Simulation summary

According to r2SCAN+U, Sr2Ti6O13 (#12) has a volume of 12 Å³ per atom. In the lab, it shows a volume of 12.38 Å³/atom (diffraction).
According to r2SCAN+U, RaCuCdF7 (#14) has a volume of 14 Å³ per atom.